Formula, Symmetry, System, Theory, Remark, Result, measured
Ir2Co3, I4/mmm, "(110) surface, 7.5 Å film", HSE, -, net magnetic moment 1.47 μB per atom, -
Mg2Pt6B, Fm-3m, "Ca dopant on a Mg site, 1 in 8", r2SCAN+SOC, -, density of states within about 0.4 eV of the Fermi level 0.469 states/eV per atom, -
MgScRhZn, F-43m, "(110) surface, 9.0 Å film", DFT-LDA, -, work function 3.01 eV, -
MgZr2Pd9, P4/mmm, -, r2SCAN+SOC, -, density of states within about 0.4 eV of the Fermi level 0.474 states/eV per atom, -
Au7AgIn6Sn2, Pmm2, "Ga substituting for Sn (next to 2 Ag and 5 Au), 1 in 4", GGA-PBEsol, -, density of states within about 0.4 eV of the Fermi level 0.323 states/eV per atom, -
Sr2CuO2Cl2, I4/mmm, "I dopant on a Cl site, 1 in 10", r²SCAN, -, substitution energy 1.64 eV, -
Na10AsPO8Te2, P-4m2, -, HSE, -, formation energy -1.72 eV per atom, -
MnPt5P, P4/mmm, -, GGA-PBEsol, -, net magnetic moment 0.64 μB per atom, "saturation moment per atom 0.6414 μB (layered tetragonal, single crystal, in a saturating field, 2 K, magnetisation)"
CoAs2O6, P-31m, "(10-11) surface, 9.1 Å film", PBEsol+SOC, not the ground state, net magnetic moment 0.33 μB per atom, -
SiSe2, P21/c, -, HSE06+D3, -, calculated widest gap near the Fermi level 3.439 eV; calculated gap between filled and empty levels 3.439 eV, SiSe2 (phase not stated): band gap 2.4 eV
In4PAsSb2, Amm2, -, optPBE-vdW, -, shear modulus (Hill average) 20.64 GPa; Young's modulus (Hill average) 53.20 GPa; Poisson's ratio (Hill average) 0.289; Vickers hardness (empirical estimate) 3.117 GPa; longitudinal speed of sound in a polycrystal 3.669 km/s; transverse speed of sound in a polycrystal 2.000 km/s, -
Ca2Cu3ZnGe4, P-4m2, "neutral Ge-site vacancy (site 3 of 3), 30-atom cell", DFT-LDA, -, density of states within about 0.4 eV of the Fermi level 0.395 states/eV per atom, -
Mn3Co3Si2, R3m, "(11-20) surface, 3.9 Å film", PET-OMat-S (machine-learned potential), -, surface energy 2.13 J/m², -
MgCdTeSe, Cc, -, SCAN+rVV10, -, mean electron effective mass 0.15 electron masses, -
Ta3V3Rh2, R32, "(10-10) surface, 6.0 Å film", HSE, -, calculated band gap 0.00 eV, -
MnFe2PdNi2, -, "(110) film, about 7 Å thick, with Pt for the outermost Mn", HSE, -, net magnetic moment 1.76 μB per atom, -
Ni2AgSi, P4/mmm, -, r²SCAN, -, calculated band gap 0.00 eV, -
TiTaNi2Si2, Amm2, "(010) surface, 3.9 Å film", DFT-LDA, -, work function 4.73 eV, -
Te, Pm-3m, "(001) surface, 6.5 Å film", r²SCAN, doubtful, density of states within about 0.2 eV of the Fermi level 0.743 states/eV per atom, -
Hg2GeTe4, C2, -, GGA-PBEsol, doubtful: the gap is so narrow that the bands may be crossed or inverted, calculated band gap 0.04 eV, "Hg2GeTe4 (I-4): band gap 0.4 eV (polycrystal, Goldsmid-Sharp estimate from the measured Seebeck maximum)"
NiPt, -, "(001)-oriented film, about 8 Å thick", GGA-PBEsol, -, density of states within about 0.2 eV of the Fermi level 1.674 states/eV per atom; spin polarisation near the Fermi level -43.63 %; largest spin moment on one atom 0.798 μB, -
Ga5As4Sb, I-4m2, -, SevenNet-0 (machine-learned potential), without LO-TO splitting, highest zone-center phonon frequency 223 cm⁻¹, -
Ba3Fe2InO9, P-3m1, "Zn dopant on a Fe site, 1 in 4", PBEsol+DMFT, -, largest lasting moment of a d shell in the paramagnet 3.064 μB; largest instantaneous moment of a d shell 3.308 μB, -
TlAuSe, C2/m, "Sb dopant on a Se site, 1 in 12", GGA-PBEsol, -, substitution energy 1.15 eV, -